DFT results

orthorhombic NbNi3P3 (No. 38)
functional: r2SCAN+rVV10
V/N: 12.7 Å³/atom

trigonal MgCo2Be8Si (No. 156)
functional: r2SCAN
magnetic moment: 0.00 μ_B/atom

Mo2S5 (Cm)
functional: r2SCAN+rVV10
V/N: 20.6 Å³/atom

rhombohedral AlSbO3S (No. 148)
functional: r2SCAN+rVV10
density: 3.52 g/cm3
E_hull (compound itself excluded from the hull): 215 meV/atom
energy of cohesion: 4.86 eV per atom

chalcopyrite CdGeAs2 (No. 122)
functional: r2SCAN+rVV10
compression modulus: 64 GPa
measured: bulk modulus 69.7 GPa

monoclinic YZrIrO6 (No. 14)
functional: r2SCAN
density: 6.98 g/cm3
energy of cohesion: 6.38 eV per atom

orthorhombic CuFe2O4 (No. 62)
functional: r2SCAN+U
magnetic moment: 0.00 μ_B/atom
measured: CuFe2O4 (spinel): saturation moment per atom 0.186 μB

orthorhombic CoNi5Ga3GeAs2 (No. 31)
functional: r2SCAN
remark: the magnetic order is undecided
highest magnetic moment on any atom: 0.45 μB
saturation magnetization: 0.03 T
magnitude of the spin polarization at the Fermi level: 3 %
ferromagnetic stabilization energy relative to the lowest competing magnetic order: 2.7 meV per magnetic atom

Ag3B7O13Br (F-43c)
functional: r2SCAN
V/N: 9.9 Å³/atom

orthorhombic BeNiHfS4 (No. 62)
functional: r2SCAN+rVV10
V/N: 17.6 Å³/atom

monoclinic Y2NiSnSe6 (No. 11)
functional: r2SCAN+rVV10
magnetic moment: 0.00 μ_B/atom

orthorhombic HfFeP (No. 62)
functional: r2SCAN
V/N: 14.1 Å³/atom

monoclinic Mn2Ni3Ga (No. 12)
functional: r2SCAN
G-modulus: 71 GPa
E-modulus: 186 GPa

monoclinic BiNbReO6 (010) surface (No. 7)
functional: r2SCAN
remark: perhaps lowered by a distortion
surface formation energy: 0.76 J m⁻²

GaSbPo2 (R-3m), (10-17) surface
functional: r2SCAN+D4
electron work function: 4.13 eV

tetragonal Ca2SnS4 (No. 122)
functional: r2SCAN+rVV10
magnetic moment: 0.00 μ_B/atom

hexagonal Sc2MnCo3 (20-23) surface (No. 194)
functional: r2SCAN+rVV10
surface formation energy: 2.29 J m⁻²

Ca2NiSi3 (Fmmm)
functional: r2SCAN
G-modulus: 52 GPa
E-modulus: 127 GPa

orthorhombic Li3NbO3 (No. 31)
functional: r2SCAN
ΔEf: -2.27 eV per atom

trigonal Li2NiN (10-10) surface (No. 164)
functional: r2SCAN
electron work function: 2.29 eV

monoclinic AcFe2Ge2 (No. 12)
functional: r2SCAN
magnetic moment: 0.00 μ_B/atom

IrO2 (Pbcn)
functional: r2SCAN+rVV10
V/N: 10.4 Å³/atom
measured: IrO2 (P42/mnm): volume 10.68 Å³/atom (diffraction)

YMgZrN3 (C2/m)
functional: r2SCAN
ΔEf: -1.67 eV per atom

monoclinic MgIn2SiN4 (No. 7)
functional: r2SCAN
calculated Eg^dir: 1.82 eV

cubic PbTiO3 (310) surface
functional: r2SCAN
surface formation energy: 0.91 J m⁻²

tetragonal LiBa3Sc2InSb2O5 (No. 119)
functional: r2SCANh
calculated energy band gap: 1.58 eV

Co2O(SO4) (C2/m)
functional: HSE06
calculated energy band gap: 3.56 eV

YAu3O3 (C2)
functional: r2SCAN
magnetic moment: 0.00 μ_B/atom

tetragonal TiCrMnC (No. 123)
functional: PBEsol
highest magnetic moment on any atom: 1.47 μB
saturation magnetization: 0.27 T
magnitude of the spin polarization at the Fermi level: 34 %

orthorhombic CaRu2O5 (No. 36)
functional: r2SCAN
magnetic moment: 0.00 μ_B/atom

Li2RuVO6 (Pc), (111) surface
functional: r2SCAN
remark: may be polar
surface formation energy: 1.04 J m⁻²

Ba3IrO6 (C2/m)
functional: r2SCAN
ΔEf: -2.23 eV per atom